Rb3K3Zn4Sn3Se13 (space group R3m)
functional: HSE06+D3
volume: 33.9 Å³/atom

triclinic TiTaSbO6 (space group P-1)
functional: hybrid DFT (HSE06)
volume: 12.3 Å³/atom

trigonal Bi7Ru16SbO48 (space group P-31m)
functional: DFT (r2SCAN)
volume: 12.4 Å³/atom

InSb-I
functional: r²SCAN+rVV10
volume: 34.6 Å³/atom
experiment: volume 33.98 Å³/atom (diffraction)

tetragonal In2AsP (space group P-4m2)
functional: hybrid DFT (HSE06)
volume: 27.1 Å³/atom

Ag8Cd4SnSi3S16 (space group I-4m2)
functional: r²SCANh
volume: 22.8 Å³/atom

tetragonal HoFe2Si2 (space group I4/mmm)
functional: DFT (r2SCAN)
volume: 15.4 Å³/atom

tetrarooseveltite (BiAsO4)
functional: hybrid DFT (HSE06)
volume: 12.6 Å³/atom
experiment: volume 12.58 Å³/atom (diffraction)

orthorhombic CsTbZnSe3 (space group Cmcm)
functional: hybrid DFT (HSE06)
volume: 31.1 Å³/atom
experiment: volume 29.93 Å³/atom (153 K, diffraction)

Mg2VN3 (space group Cmc21)
functional: r²SCAN+rVV10
volume: 11.9 Å³/atom

MnN (space group F-43m)
functional: DFT (r2SCAN)
volume: 11.0 Å³/atom

geversite (PtSb2)
functional: DFT (r2SCAN)
volume: 22.9 Å³/atom
experiment: volume 22.28 Å³/atom (diffraction)

tetragonal Ti6C2O (space group P42/mnm)
functional: DFT (r2SCAN)
volume: 12.8 Å³/atom

orthorhombic Ti5Al2Sn (space group Fmmm)
functional: DFT (r2SCAN)
volume: 17.5 Å³/atom

tetragonal Ba2YTaO6 (space group I4/m)
functional: DFT (r2SCAN)
volume: 15.1 Å³/atom

Ca2MnF6 (space group I4/mmm)
functional: r²SCAN+U
volume: 12.8 Å³/atom